Simulation summary

At the HSE level, copper chromite [I41/amd] (temperature: 300) (remark: without scattering by spins) shows a lattice contribution to the thermal conductivity at 300 K, maximum over all directions (Boltzmann transport, HSE06) of 7.66 W/mK, an isotropic average of κ_l at 300 K in the absence of isotopic disorder (HSE06 Boltzmann transport calculation) of 7.16 W/mK, a HSE06 lattice thermal conductivity in the a direction at 300 K from the phonon BTE of 7.66 W/mK, a lattice thermal conductivity κ_b at 300 K from HSE06 BTE calculations of 7.66 W/mK and a phonon thermal conductivity along c at 300 K from Boltzmann transport calculations with the HSE06 hybrid functional of 6.05 W/mK.

At the r2SCAN+rVV10 level, Hg3SiS2F6 [P-3m1] shows a mass per unit volume of 6.59 g/cc, a decomposition energy ΔE_d (compound minus competing phases) of 52 meV atom⁻¹ and a cohesive energy of 3.51 eV per atom. In the lab, Hg3SiS2F6 (α, orthorhombic) shows a density of 6.607 g/cm³ (calculated from X-ray cell).

According to the Boltzmann equation for a metal (on r2SCAN's electron-phonon coupling, with PBEsol's spin-orbit correction), Ni2HfSb [P63/mmc] has an electron mean free path at 300 K of 4.3 nm, a resistivity due to electron-phonon scattering at 300 K of 49.69 uOhm cm, a ρ(300 K) for 8 nm × 8 nm wire (r2SCAN, SOC-corrected where applicable) of 53.0 uOhm cm, a Drude momentum relaxation time of electrons at 300 K in r2SCAN, with any spin-orbit coupling correction included of 8.9 fs, a r2SCAN electrical resistivity anisotropy ratio (max/min, including any SOC correction) of 3.54 and a lowest principal value of ρ_e-ph at 300 K from r2SCAN with any correction for spin-orbit interaction of 37.80 uOhm cm.

According to r2SCAN+rVV10, Ag2ZnSiSeS3 [Cm] has a mass per unit volume of 4.74 g/cc, a decomposition energy ΔE_d (compound minus competing phases) of 48 meV atom⁻¹ and a cohesive energy of 3.63 eV per atom.

According to r²SCAN, Sr2Pt2In [C2/c] has a volume of 25.2 Å3/atom. Experimentally, it has a volume of 24.86 Å³/atom (diffraction).

According to r2SCAN+U, manganese selenite [Pnma] has a mass per unit volume of 4.87 g/cc and a decomposition energy ΔE_d (compound minus competing phases) of 10 meV atom⁻¹.

According to Eliashberg theory (on r2SCAN's linear response, with PBEsol's spin-orbit correction), LaThN2 [R-3m] has a λ_ep⟨(ħω)²⟩ in r²SCAN, including any correction for spin–orbit coupling of 443 meV² and an Allen–Dynes logarithmic average frequency of 24.9 meV.

According to HSE, BaGa2As2 [P2/m] has a computed minimum direct band gap of 0.50 eV.

According to r²SCAN, the (310) surface of CaCr4C4 [I4/m] has a surface energy per unit area of 1.94 J/m².

According to r²SCAN, A15 Mo3Al [Pm-3n] has a current spin polarization (I_maj − I_min)/(I_maj + I_min) of 0.00 %, a minimum plasma frequency over all directions of 4.20 eV, a largest principal plasma frequency of 4.20 eV, a resistivity scaling figure of merit ρ_0 × λ of 14.4 10⁻¹⁶ Ω m², a ρ_0λ along the optimal transport axis of 14.4 10⁻¹⁶ Ω m² and a resistivity–mean free path product along the least favorable axis of 14.4 10⁻¹⁶ Ω m².

At the r²SCAN level, B2 RhAl [Pm-3m] shows a lowest principal value of ρ_e-ph at 300 K from r2SCAN with any correction for spin-orbit interaction of 4.22 uOhm cm.

At the HSE level, cesium dititanate [C2/m] shows a computed band-gap energy of 5.17 eV.